MoNbSe3Te (space group #156) by PBE+rVV10L -> electronic DOS in a window of about ±0.2 eV centered on the Fermi energy 0.472 states/eV per atom
B20 manganese monogermanide by GGA-PBE -> electronic DOS in a window of about ±0.2 eV centered on the Fermi energy 0.579 states/eV per atom, spin polarisation in the vicinity of the Fermi level -0.74 %, largest single-site spin moment (m_max) 1.980 μB [experiment: ordered moment 1.83 μB (B20 cubic, for Mn, 10 K, neutron powder diffraction)]
WTaS2Se2, two-dimensional (2D) nanosheet, +0.8% in-plane uniaxial strain perpendicular to the shortest lattice vector by GGA-PBE -> electronic DOS in a window of about ±0.2 eV centered on the Fermi energy 0.438 states/eV per atom, strain energy 0.644 meV/atom, σ2D (uniaxial, tensile positive) 0.890 N/m
Co2CuTa (space group #123) by WC -> electronic DOS in a window of about ±0.2 eV centered on the Fermi energy 0.164 states/eV per atom, average Fermi velocity 4.205 10⁵ m/s
FeCo (space group #187) by GGA-PBEsol -> electronic DOS in a window of about ±0.2 eV centered on the Fermi energy 1.732 states/eV per atom, average Fermi velocity 2.513 10⁵ m/s
CuNaB2Te4 (space group #97), P = 2 GPa by GGA-PBEsol -> electronic DOS in a window of about ±0.2 eV centered on the Fermi energy 0.132 states/eV per atom
GeGa2Te4 (space group #166) by GGA-PBE -> electronic DOS in a window of about ±0.2 eV centered on the Fermi energy 0.398 states/eV per atom
SnAuLi2 (space group #216), +2.4% biaxial strain parallel to (111), zero out-of-plane strain by r²SCAN -> electronic DOS in a window of about ±0.2 eV centered on the Fermi energy 0.256 states/eV per atom, average Fermi velocity 10.45 10⁵ m/s, strain energy 9.474 meV/atom, ⟨σ∥⟩ (tension positive) 3.592 GPa